{"formula": "Ti3RuCoCu", "sg": "I4/mmm, #139", "case": "I4/mmm atomic arrangement with 100% mixed pairs", "xc": "rev-vdW-DF2", "average DOS within approximately ±0.4 eV of the Fermi level [states/eV per atom]": 0.966, "spin polarization ratio near the Fermi energy [%]": 8.38, "largest single-site spin moment (m_max) [μ_B]": 0.519}
{"formula": "Rb2CaMgSb2", "sg": "P-4m2, #115", "case": "at the lattice parameters of Rb2CaMgBi2", "xc": "HSE", "calculated band gap [eV]": 1.60}
{"formula": "RuPt4Ni3Si4", "sg": "Pm, #6", "xc": "SevenNet-0 (machine-learned potential)", "bulk modulus [GPa]": 200}
{"formula": "W5Ta", "sg": "P4/mmm", "xc": "PET-OMAD-S (machine-learned potential)", "average volume per atom [Å^3/atom]": 16.0}
{"formula": "HgCl2", "sg": "Pnma", "case": "+3% biaxial strain in the (100) plane", "measured": "unstrained HgCl2 (Pnma): volume 27.37 Å³/atom (diffraction)", "xc": "PET-OMat-S+D3(BJ) (machine-learned potential)", "average volume per atom [Å^3/atom]": 28.9}
{"formula": "Nb4Ru5Al", "sg": "P4/mmm", "xc": "r²SCAN", "average volume per atom [Å^3/atom]": 15.3}
{"formula": "CoNi2Al8", "sg": "P-1, #2", "xc": "MACE-MPA-0 (machine-learned potential)", "remark": "without LO-TO splitting", "maximum zone-center phonon frequency (no LO-TO splitting) [cm-1]": 381}
{"formula": "Mn2SnSe4", "sg": "I-42m", "xc": "GGA-PBEsol", "effective mass of electrons [m_e]": 0.69}
{"formula": "Hg3Zn3SSe5", "sg": "P3m1, #156", "xc": "r²SCAN", "average volume per atom [Å^3/atom]": 25.5}
{"formula": "ordered Cd0.2Hg0.4Zn0.4Se", "sg": "R3m, #160", "xc": "MACE-MPA-0+D3(BJ) (machine-learned potential)", "formation energy per atom [eV/atom]": -0.44}
{"formula": "GdPtPO", "sg": "P4/nmm, #129", "xc": "SevenNet-0 (machine-learned potential)", "remark": "doubtful: it relaxed to a cell whose proportions differ from the given one's by over 8%", "lowest zone-centre optic mode frequency (negative when imaginary) [cm-1]": 25.89}
{"formula": "SbAsTe3", "sg": "Pm, #6", "case": "Pm atomic arrangement with 67% mixed pairs", "xc": "r²SCAN", "total-energy difference E − E(ordered P21/m) [meV atom⁻¹]": -0.381}
{"formula": "PdO2F", "sg": "C2221", "xc": "SCAN+rVV10", "remark": "doubtful: it includes the strain energy of another functional's geometry", "formation energy per atom [eV/atom]": -0.65}
{"formula": "ScRu2GeSi", "sg": "I4mm", "xc": "GGA-PBEsol", "crystallographic density Dx [g/cc]": 7.214, "mean NN distance [angstrom]": 2.487, "unit-cell edge length a [angstrom]": 4.119, "lattice parameter c [angstrom]": 9.438, "mean Sc-site bond distance (CN = 18) [angstrom]": 3.183}
{"formula": "Ti3PbO", "sg": "Pm-3m, #221", "xc": "r²SCAN+rVV10", "average DOS within approximately ±0.2 eV of the Fermi level [states/eV per atom]": 0.694, "spin polarization ratio near the Fermi energy [%]": -2.66, "largest single-site spin moment (m_max) [μ_B]": 0.845}
{"formula": "BiF3", "sg": "Cmcm, #63", "measured": "BiF3 (Fm-3m): volume 12.10 Å³/atom (295 K, diffraction)", "xc": "r²SCAN+D3(BJ)", "average volume per atom [Å^3/atom]": 13.4}
{"formula": "HfFe4Zn2Ge", "sg": "P4/mmm, #123", "xc": "PBEsol+SOC", "total magnetic moment per atom [Bohr magnetons per atom]": 0.69}
{"formula": "MnO3Cl", "sg": "Cmc21, #36", "case": "under 4 GPa", "xc": "HSE06+D3", "average volume per atom [Å^3/atom]": 15.0}
{"formula": "hexagonal close-packed Pt", "xc": "SCAN+rVV10", "average DOS within approximately ±0.2 eV of the Fermi level [states/eV per atom]": 1.304}
{"formula": "CsCaP", "sg": "P4/nmm", "xc": "B3LYP", "calculated minimum direct energy gap [eV]": 3.013}
{"formula": "Mg4SSe2Te", "sg": "R3m", "xc": "r²SCAN", "hole eff. mass (directional harmonic avg.) [m_e]": 0.512}
{"formula": "inverse Heusler Mn2CoGe", "case": "ε_[110] = +2.4%, uniaxial", "measured": "unstrained Mn2CoGe (F-43m): saturation moment per atom 0.7475 μB (polycrystal, 5 K, SQUID)", "xc": "GGA-PBEsol", "remark": "doubtful", "total magnetic moment per atom [Bohr magnetons per atom]": 0.75}
{"formula": "CoIrAl", "sg": "F-43m, #216", "xc": "DFT-LDA", "total magnetic moment per atom [Bohr magnetons per atom]": 0.70}
{"formula": "Au2Ag3", "sg": "R-3m, #166", "xc": "SOGGA11", "average DOS within approximately ±0.2 eV of the Fermi level [states/eV per atom]": 0.268}